{"formula": "Mo3WNb(100) slab", "sg": "I4mm, No. 107", "case": "6.3 Å slab", "xc": "hybrid DFT (HSE06)", "near-Fermi-level density of states (DOS, window half-width ≈ 0.2 eV) [states/eV per atom]": 0.698}
{"formula": "Ca3LaAu4", "sg": "Im-3m", "case": "neutral Ca interstitial, 32-atom cell, from the pure elements", "xc": "DFT (r2SCAN)", "energy of formation [eV]": 2.68}
{"formula": "Mg3Y3Zn2Al", "sg": "P-62m", "xc": "hybrid DFT (HSE06)", "computed band-gap energy [eV]": 0.00}
{"formula": "D022 Al3V", "sg": "I4/mmm, No. 139", "case": "Ag_{Al} (site 1 of 2), on 1 of 27 sublattice sites", "xc": "DFT (r2SCAN)", "substitution energy E_sub [eV]": 1.41}
{"formula": "CuUAs2(100) slab", "sg": "P4/nmm, No. 129", "case": "5.9 Å slab", "xc": "hybrid DFT (HSE06)", "computed band-gap energy [eV]": 0.00}
{"formula": "TaNiGe", "sg": "Pnma", "case": "(010) surface, 7.5 Å film", "xc": "hybrid DFT (HSE06)", "computed band-gap energy [eV]": 0.00}
{"formula": "MoZrHfN3", "sg": "P6_3mc, No. 186", "case": "neutral Mo_{Zr}, 48-atom simulation cell, with respect to the elemental phases", "xc": "hybrid DFT (HSE06)", "remark": "doubtful: it includes the strain energy of another functional's geometry", "energy of formation [eV]": 2.75}
{"formula": "Sc8As3PTe3", "sg": "R-3m, No. 166", "case": "neutral As_{Te}, 30-atom simulation cell, with respect to the elemental phases", "xc": "DFT (PBEsol)", "energy of formation [eV]": -0.16}
{"formula": "Rh2Al3", "sg": "P-3m1", "case": "(10-10) surface, 10.8 Å film", "xc": "hybrid DFT (HSE06)", "vacuum work function [eV]": 4.41}
{"formula": "AuRu2La5", "sg": "Fmmm, No. 69", "xc": "r2SCAN+rVV10", "near-Fermi-level density of states (DOS, window half-width ≈ 0.4 eV) [states/eV per atom]": 0.877}
{"formula": "ZnHfMg(100) slab", "sg": "P4/nmm, No. 129", "case": "6.4 Å slab", "xc": "DFT (PBEsol)", "near-Fermi-level density of states (DOS, window half-width ≈ 0.2 eV) [states/eV per atom]": 0.772}
{"formula": "CdMg2CaTe2Se2", "sg": "I4/mmm, No. 139", "xc": "PET-MAD-S 1.6 (machine-learned potential)", "remark": "doubtful: the cell and its end members may not have kept one structure", "mixing energy relative to CaMg2CdSe4 and CaMg2CdTe4 in the I4/mmm structure [meV per atom]": 28.14}
{"formula": "RbCsHCl(11-20) slab", "sg": "R3m, No. 160", "case": "9.1 Å slab", "xc": "hybrid DFT (HSE06)", "computed direct band gap [eV]": 3.558}
{"formula": "AlGaCu2Te4", "sg": "I-4, No. 82", "xc": "DFT (r2SCAN)", "unit-cell edge length a [Å]": 6.042, "lattice parameter c [Å]": 12.00}
{"formula": "In2Sb2S3Te3", "sg": "R3m", "case": "P substituting for S (site 3 of 3), 1 in 12", "xc": "DFT-LDA", "remark": "doubtful: it includes the strain energy of another functional's geometry", "substitution energy E_sub [eV]": 1.71}
{"formula": "CoAuS2(10-10) slab", "sg": "R-3m, No. 166", "case": "5.7 Å slab", "xc": "DFT (r2SCAN)", "surface energy per unit area [J/m^2]": 1.10}
{"formula": "Ca4PoTe3", "sg": "Pm-3m, No. 221", "xc": "WC", "remark": "doubtful: it includes the strain energy of another functional's geometry", "mixing energy relative to CaPo and CaTe in the Fm-3m structure [meV per atom]": 4.541}
{"formula": "AgPdPtB(11-20) slab", "sg": "R3m, No. 160", "case": "9.2 Å slab", "xc": "BLYP", "vacuum work function [eV]": 4.19}
{"formula": "In4CuPd15", "sg": "P4/mmm, No. 123", "case": "neutral N_{i}, 40-atom host supercell", "xc": "OFR2", "near-Fermi-level density of states (DOS, window half-width ≈ 0.4 eV) [states/eV per atom]": 0.757}
{"formula": "MnY2Se4", "sg": "Fd-3m, No. 227", "case": "neutral Va_{Se}, 28-atom host supercell", "xc": "DFT (r2SCAN)", "remark": "doubtful: the moment doesn't fit the electron count, so bands are partly filled on this k-mesh", "net spin magnetic moment per cell [μ_B]": 18.11, "maximum local spin moment [μ_B]": 4.478}
{"formula": "AlNiPtCo", "sg": "Cm, No. 8", "xc": "DFT (r2SCAN)", "near-Fermi-level density of states (DOS, window half-width ≈ 0.4 eV) [states/eV per atom]": 0.777, "near-EF spin polarization [%]": -44.49, "maximum local spin moment [μ_B]": 1.728}
{"formula": "SnZnCuAgTe4", "sg": "I-4, No. 82", "case": "Ga_{Zn}, on 1 of 5 sublattice sites", "xc": "DFT (r2SCAN)", "remark": "doubtful", "substitution energy E_sub [eV]": 0.32}
{"formula": "Zn4WHf", "sg": "F-43m, No. 216", "case": "neutral N_{i}, 24-atom host supercell", "xc": "DFT (r2SCAN)", "maximum host-atom displacement [Å]": 0.328}
{"formula": "LaInZnTe3", "sg": "P21/m", "xc": "DFT (PBEsol)", "direction-averaged hole mass mh (harmonic mean) [m₀]": 0.499, "Voigt–Reuss–Hill shear modulus [GPa]": 15.06, "VRH Young's modulus [GPa]": 37.25, "Poisson's ratio (Voigt–Reuss–Hill average)": 0.236, "polycrystalline longitudinal sound velocity [km s⁻¹]": 2.739, "speed of sound (shear waves, polycrystal) [km s⁻¹]": 1.609}
{"formula": "TiAl2", "sg": "P63/mmc", "xc": "DFT (PBEsol)", "mean atomic volume [A^3/atom]": 15.7, "experiment": "TiAl2 (Cmmm): volume 16.09 Å³/atom (diffraction)"}
{"formula": "AlInSr3Si2(010) slab", "sg": "Imm2, No. 44", "case": "7.2 Å slab", "xc": "r2SCAN+SOC", "remark": "doubtful", "near-Fermi-level density of states (DOS, window half-width ≈ 0.2 eV) [states/eV per atom]": 0.565}
{"formula": "As5P3", "sg": "P1, No. 1", "xc": "rVV10", "mean atomic volume [A^3/atom]": 23.1}
{"formula": "Ba2TeSe", "sg": "P4/mmm, No. 123", "xc": "PBEsol0", "computed band-gap energy [eV]": 2.21}
{"formula": "Cr2Mn3Al", "sg": "P4/mmm", "case": "Cu substituting for Cr, 1 in 8", "xc": "DFT (r2SCAN)", "remark": "doubtful", "near-Fermi-level density of states (DOS, window half-width ≈ 0.4 eV) [states/eV per atom]": 0.612, "near-EF spin polarization [%]": -23.05, "net spin magnetic moment per cell [μ_B]": 22.41, "maximum local spin moment [μ_B]": 3.799}
{"formula": "Cu3CaS3", "sg": "R-3, No. 148", "case": "Sr_{Ca}, on 1 of 8 sublattice sites", "xc": "DFT (r2SCAN)", "unit-cell edge length a [Å]": 6.612, "lattice parameter c [Å]": 20.02, "average of the 6 shortest interatomic distances from the doping site [Å]": 2.905, "ΔV_atom/V_atom [%]": 0.935}
{"formula": "CsTlF2", "sg": "C2/m", "case": "(001) surface, 10.8 Å film", "xc": "r2SCAN+D4", "computed band-gap energy [eV]": 4.10}
{"formula": "YMnFeGe2", "sg": "I-4m2", "case": "(100) surface, 7.8 Å film", "xc": "r2SCAN+rVV10", "vacuum work function [eV]": 4.18}